Calculated properties

rhombohedral Bi17Se4 (R-3m) was studied in r²SCAN+D4, where its magnetic moment equals 0.00 μB per atom.
The (110) surface plane of triclinic SrMnSiO5 (P-1) was studied in DFT-r2SCAN, where its surface energy equals 0.71 J/m².
tetragonal Ru2In3 (I4/mmm) was studied in r²SCAN+rVV10, where its shear modulus equals 60 GPa and its Young's modulus equals 158 GPa.
tetragonal Ti2Ga2Al5 (I4/mmm) was studied in DFT-r2SCAN, where its formation energy equals -0.37 eV per atom.
Within DFT-r2SCAN, rhombohedral Zr5CN4 (R-3m) is found to have a formation energy of -1.77 eV per atom.
monoclinic FeAl4 (C2/c) was studied in DFT-r2SCAN, where its largest atomic moment equals 1.02 μB, its magnetisation equals 0.14 T, its size of the spin polarisation at Fermi level equals 8 % and its lead of parallel spins over the best other order equals 9 meV per magnetic atom.
monoclinic Ni4MnO6 (C2/m) was studied in r²SCAN+U, where its volume equals 9.6 Å³ per atom.
The (001) surface plane of tetragonal Sc15Zr21B4C36 (P4mm) was studied in DFT-r2SCAN, where its surface energy equals 1.64 J/m².
Zn3CoSe4 (Pmc21) was studied in DFT-r2SCAN, where its largest atomic moment equals 2.32 μB, its magnetisation equals 0.00 T and its lead of parallel spins over the best other order equals -98 meV per magnetic atom.
Ga2O3 (Pbcn) was studied in DFT-r2SCAN, where its shear modulus equals 108 GPa and its Young's modulus equals 281 GPa. Measurements on Ga2O3 (C2/m) find a shear modulus of 79.9 GPa (single crystal, resonant ultrasound spectroscopy). Measurements on Ga2O3 (β, C2/m) find a Young's modulus of 261 GPa (single crystal, thin suspended crystal, nanomechanical resonator).
monoclinic CsHf4N5 (P2_1/m) was studied in DFT-HSE06, where its theoretical band gap equals 0.00 eV.
In5P8S5 (C2) was studied in optB86b-vdW, where its volume equals 24.5 Å³ per atom.
CrVO4-type GaPO4 was studied in DFT-r2SCAN, where its magnetic moment equals 0.00 μB per atom.
TlBa2RhNb2O9 (P-3m1) was studied in DFT-HSE06, where its theoretical least direct gap equals 2.89 eV.
brownmillerite Sr2In2O5 was studied in DFT-r2SCAN, where its energy of the cheapest swap of two unlike atoms equals 1.72 eV.
rhombohedral Zn2ZrO4 (R-3) was studied in DFT-r2SCAN, where its theoretical least direct gap equals 3.56 eV.
Lu2Ge2O7 (C2/m) (no spin) was studied in DFT-r2SCAN, where its formation energy equals -2.81 eV per atom.
trigonal MgSiB3 (P-3m1) was studied in a learned potential, on a structure that the potential relaxed and DFT didn't, where its volume by a learned potential, on a structure that it relaxed and DFT didn't equals 11.61 Å³ per atom, its formation energy by a learned potential, on a structure that it relaxed and DFT didn't equals 0.007 eV per atom and its energy above rivals by a learned potential, on a structure that it relaxed and DFT didn't equals 149 meV per atom.
Within r²SCAN+rVV10, the (11-24) surface plane of hexagonal ordered MgSe0.5S0.5 (P-6m2) is found to have a surface energy of 0.80 J/m².
Within r²SCAN+D4, the (100) surface plane of monoclinic Te3S2O15 (C2/c) is found to have a surface energy of 0.11 J/m².
monoclinic TaS3 (P2_1/m) (scheme: MBD-FI, parts: layers) was studied in HSE06+TS (on r²SCAN+rVV10's structures), where its exfoliation energy in HSE06+TS equals 32.9 meV/Å².
trigonal Ba2Au12Ge7 (P-3) was studied in DFT-r2SCAN, where its bulk modulus equals 86 GPa.
cubic BSb was studied in DFT-HSE06, where its magnetic moment equals 0.00 μB per atom.
Within DFT-r2SCAN, hexagonal AcSn3 (P6_3/mmc) is found to have a magnetic moment of 0.00 μB per atom.
The (012) surface of GdAlO3 perovskite (Pnma) was studied in DFT-r2SCAN, where its surface energy equals 1.73 J/m².
tetragonal MgZr4Pt4Au2Pb4Sn (I-4) was studied in r²SCAN+rVV10, where its density equals 12.03 g/cm³, its energy above competing phases equals 149 meV/atom and its cohesive energy equals 5.26 eV/atom.
The (103) surface plane of tetragonal PbYO (P4/nmm) was studied in DFT-r2SCAN, where its surface energy equals 0.88 J/m².
hexagonal KSc9Zr4O2 (P-6m2) was studied in DFT-r2SCAN, where its formation energy equals -0.72 eV per atom.
Within DFT-r2SCAN, tetragonal Li2CuAsS4 (I-4) is found to have a magnetic moment of 0.00 μB per atom.
rhombohedral Tl3AsSe3 (R3m) was studied in r²SCAN+rVV10, where its bulk modulus equals 25 GPa.
Within G0W0 from r²SCAN, trigonal GaAlSeS2 (P-3m1) is found to have a theoretical band gap by G0W0 of 3.33 eV.
Nb24O25 (P4/mmm) was studied in DFT-r2SCAN, where its volume equals 12.4 Å³ per atom.